First-principles data

At the SevenNet-0 (machine-learned potential) level, TaCrIr10 (C2/m) (remark: without LO-TO splitting) shows a highest optical phonon frequency at Γ of 200 cm-1.
According to HSE06+D3(BJ), H2GaCl5 (P1) (remark: without LO-TO splitting) has a highest optical phonon frequency at Γ of 2805 cm-1.
According to PBEsol, KCuTe (Cmcm) (remark: without LO-TO splitting) has a highest optical phonon frequency at Γ of 287 cm-1.
At the r2SCAN+D3(BJ) level, Sr2AuO2Cl (R-3m) (remark: without LO-TO splitting) shows a highest optical phonon frequency at Γ of 603 cm-1.
At the r2SCAN level, indium niobate (P2/c) (2 GPa) (remark: without LO-TO splitting) shows a highest optical phonon frequency at Γ of 817 cm-1. In the lab, InNbO4 (P2/c) at ambient pressure shows a highest zone-centre phonon of 817 cm⁻¹ (powder, Raman spectroscopy).
According to MACE-MPA-0 (machine-learned potential), ordered Sr0.25Ca0.75S (Cmmm) (remark: without LO-TO splitting) has a highest optical phonon frequency at Γ of 255 cm-1.
At the PBEsol level, ordered Rb0.5K0.5CaSb (P4mm) (remark: without LO-TO splitting) shows a highest optical phonon frequency at Γ of 201 cm-1.
At the PBEsol level, ordered In0.25Ga0.75Sb0.5As0.5 (Amm2) (remark: without LO-TO splitting) shows a highest optical phonon frequency at Γ of 229 cm-1.
According to PET-OMat-S (machine-learned potential), CuCdSn2Sb4 (I-4) (remark: without LO-TO splitting) has a highest optical phonon frequency at Γ of 177 cm-1.
At the r2SCAN level, CaMgPH (R-3m) (+2% biaxial strain parallel to (11-20)) (remark: without LO-TO splitting) shows a highest optical phonon frequency at Γ of 1156 cm-1.
According to PBEsol, Cs2VI3F (Immm) (+2% uniaxial deformation along [010]) (remark: without LO-TO splitting) has a highest optical phonon frequency at Γ of 302 cm-1.
At the PET-OMat-S (machine-learned potential) level, Cd5Sn3Se8 (R-3m) (remark: without LO-TO splitting) shows a highest optical phonon frequency at Γ of 141 cm-1.
At the LDA level, PbWF6 (Fm-3m) (remark: without LO-TO splitting) shows a highest optical phonon frequency at Γ of 635 cm-1.
According to r2SCAN, Cs2Li2Cd2Te3Se (C2) (remark: without LO-TO splitting) has a highest optical phonon frequency at Γ of 303 cm-1.
At the PET-OMat-S (machine-learned potential) level, RbTcF6 (Fm-3m) (remark: without LO-TO splitting) shows a highest optical phonon frequency at Γ of 627 cm-1.
At the HSE06 level, Ag2CaPbBr6 (R3) (remark: without LO-TO splitting) shows a highest optical phonon frequency at Γ of 174 cm-1.
At the PBEsol level, HfMnAu4 (P4/mmm) (4 GPa) (remark: without LO-TO splitting) shows a highest optical phonon frequency at Γ of 196 cm-1.
At the PBEsol level, RbLiWO4 (I-4) (remark: without LO-TO splitting) shows a highest optical phonon frequency at Γ of 943 cm-1.
At the r2SCAN level, PbCd3S4 (Cm) (constrained to the PbCd3Se4 lattice) (remark: without LO-TO splitting) shows a highest optical phonon frequency at Γ of 264 cm-1.
At the r2SCAN level, Ca4Bi2O (I4/mmm) ([100]–[001] shear strain: +1.5%) (remark: without LO-TO splitting) shows a highest optical phonon frequency at Γ of 316 cm-1.
At the PBEsol level, AgPS (Pnma) (-2.4% biaxial strain parallel to (001)) (remark: without LO-TO splitting) shows a highest optical phonon frequency at Γ of 506 cm-1.
At the PBEsol level, ordered Mg0.375Zn0.625S (P3m1) (remark: without LO-TO splitting) shows a highest optical phonon frequency at Γ of 419 cm-1.
According to MACE-MPA-0 (machine-learned potential), BaAgO2 (Cmmm) (remark: without LO-TO splitting) has a highest optical phonon frequency at Γ of 407 cm-1.
At the PBEsol level, aluminum antimonide (P4_2/mnm) (remark: without LO-TO splitting) shows a highest optical phonon frequency at Γ of 328 cm-1. In the lab, AlSb (F-43m) shows a highest zone-centre phonon of 319 cm⁻¹ (infrared reststrahlen reflectivity).
According to HSE06, WPt3 (Pm-3m) (constrained to the WNi3 lattice) (remark: without LO-TO splitting) has a highest optical phonon frequency at Γ of 297 cm-1.
According to PBEsol, yttrium monochloride (R-3m) (remark: without LO-TO splitting) has a highest optical phonon frequency at Γ of 275 cm-1.
At the rigid-ion Morse (force field) level, monoclinic CaGe2O5 (remark: without LO-TO splitting) shows a highest optical phonon frequency at Γ of 941 cm-1.
At the PBEsol level, MoP2 (C2/m) (at 12 GPa) (remark: without LO-TO splitting) shows a highest optical phonon frequency at Γ of 530 cm-1.
According to MACE-MPA-0 (machine-learned potential), Na2TeBr3Cl3 (Cm) (remark: without LO-TO splitting) has a highest optical phonon frequency at Γ of 254 cm-1.
At the HSE06 level, MgCdZnSe3 (P3m1) (remark: without LO-TO splitting) shows a highest optical phonon frequency at Γ of 302 cm-1.
At the optPBE-vdW level, Ag3Ga (Pm-3m) (remark: without LO-TO splitting) shows a highest optical phonon frequency at Γ of 146 cm-1.
According to LDA, ReNCl4 (I4) (at 6 GPa) (remark: without LO-TO splitting) has a highest optical phonon frequency at Γ of 981 cm-1.